GW (G0W0 from r²SCAN) run on Y2Sc2AlN5 [R3m], -1% uniaxial strain along [1-100] finished: theoretical smallest direct gap = 1.744 eV
PET-OMat-S (machine-learned potential) run on VMoN2 [No. 38] (remark: without LO-TO splitting) finished: top optical phonon = 653 cm-1
MACE-MPA-0 (machine-learned potential) run on KBa2BiO5 [No. 71], under biaxial strain of -1% in the (010) plane finished: volume = 19.6 Å³/atom
DD-RSH-CAM run on ScGaN2 [No. 12] finished: theoretical smallest direct gap = 2.867 eV
PBEsol run on Mo5Pt [No. 65] finished: lowest optical phonon at the zone centre (negative if imaginary) = 64.50 cm⁻¹
optB88-vdW run on Nb3Cu2AuZn6 [No. 65] finished: density of states within about 0.4 eV of the Fermi level = 0.405 states/eV per atom, energy of mixing from NbCuZn2 and NbAuZn2 in the P4/mmm structure = 1.067 meV/atom
r2SCAN run on MgCdZn2O4 [No. 121] finished: mean electron mass = 0.22 m_e
rMS-RPBEl run on In3Al4P4As3 [No. 160] finished: hole mass (harmonic mean over directions) = 0.239 m_e
PBEsol run on ZrTiHf2O8 [No. 21] finished: theoretical band gap = 3.00 eV
PBEsol run on Ag2ZnSn [I-4m2] finished: volume = 17.9 Å³/atom
optB88-vdW run on ZnPbO3 [R-3] finished: volume = 12.9 Å³/atom
SG4 run on NaH2N [P21/m] finished: theoretical smallest direct gap = 1.992 eV
r2SCAN run on LiSc2TaO6 [No. 14] finished: lowest optical phonon at the zone centre (negative if imaginary) = 45.81 cm⁻¹, mean electronic relative permittivity = 4.412, long-wavelength refractive index (mean over directions) = 2.100
r2SCAN run on MgCdTe2 [No. 115] (remark: without LO-TO splitting) finished: top optical phonon = 257 cm-1
r2SCAN run on Sc2InAlN4 [R-3m], +0.75% biaxial strain in the (0001) plane (remark: without LO-TO splitting) finished: top optical phonon = 683 cm-1
PBEsol run on TlSeO3F [No. 11] finished: volume = 16.2 Å³/atom
r2SCAN run on BaGe3Si [No. 107] finished: volume = 23.9 Å³/atom
r2SCAN run on Ca6Se3O2 [No. 12] (remark: without LO-TO splitting) finished: top optical phonon = 310 cm-1
r2SCAN run on MgAgCl3 [No. 148] finished: theoretical band gap = 3.62 eV
HSE06 run on TaRhNiMn [No. 119] (remark: doubtful: it relaxed to a cell whose proportions differ from the given one's by over 8%) finished: theoretical band gap = 0.00 eV
LDA run on RbNa2F3 [No. 71] finished: theoretical band gap = 5.38 eV
PBEsol+DMFT run on CoBiS [No. 31] finished: largest lasting moment of a d shell in the paramagnet = 0.187 μB, largest instantaneous moment of a d shell = 1.386 μB, mass enhancement of the quasiparticles = 1.434
r2SCAN run on Mg3Hf2ZrNi6 [No. 71] finished: density of states within about 0.4 eV of the Fermi level = 0.675 states/eV per atom, highest zone-centre vibration of the computed cell = 310.3 cm⁻¹, energy of mixing from MgZrNi2 and MgHfNi2 in the Fm-3m structure = 0.531 meV/atom
GFN1-xTB (tight binding) run on beta-Si3N4, -2.25% strain along the [11-20] axis, no transverse cell relaxation finished: energy relative to the unstrained cell = 5.771 meV/atom, uniaxial stress, positive in tension = -7.309 GPa
HSE06 run on WAlO4 [No. 65], uniaxial strain ε = -1.5% along [001] finished: density of states within about 0.2 eV of the Fermi level = 0.054 states/eV per atom, energy relative to the unstrained cell = 2.833 meV/atom, uniaxial stress, positive in tension = -6.322 GPa
PBEsol run on MgGa2SnN4 [No. 121] finished: mean electron mass = 0.13 m_e
PET-OMAD-S (machine-learned potential) run on Ta4Au [I4/m] finished: elastic constant C44 = 80.39 GPa, Poisson's ratio (Hill average) = 0.365, longitudinal speed of sound in a polycrystal = 3.882 km/s, transverse speed of sound in a polycrystal = 1.790 km/s, elastic Debye temperature = 231.4 K
HSE06 run on SrYRu2Si2 [No. 99] finished: density of states within about 0.2 eV of the Fermi level = 0.508 states/eV per atom
r2SCAN run on GaAlO3 [No. 8] finished: energy of formation = -2.68 eV/atom
LDA run on HfZrTiTe3S3 [No. 1] (remark: doubtful: it includes the strain energy of another functional's geometry) finished: energy of mixing from HfZrTiS6 and HfZrTiTe6 in the P312 structure = 14.86 meV/atom
PET-OMat-S (machine-learned potential) run on Mg2NiZn [No. 225] finished: shear modulus (Hill average) = 33.08 GPa, Young's modulus (Hill average) = 85.83 GPa, elastic constant C11 = 87.20 GPa, elastic constant C12 = 62.30 GPa, elastic constant C44 = 62.08 GPa, Poisson's ratio (Hill average) = 0.297
r2SCAN run on AgZr3 [No. 139] finished: volume = 21.3 Å³/atom; vs expt.: AgZr3 (P4/mmm): volume = 20.78 Å³/atom (diffraction)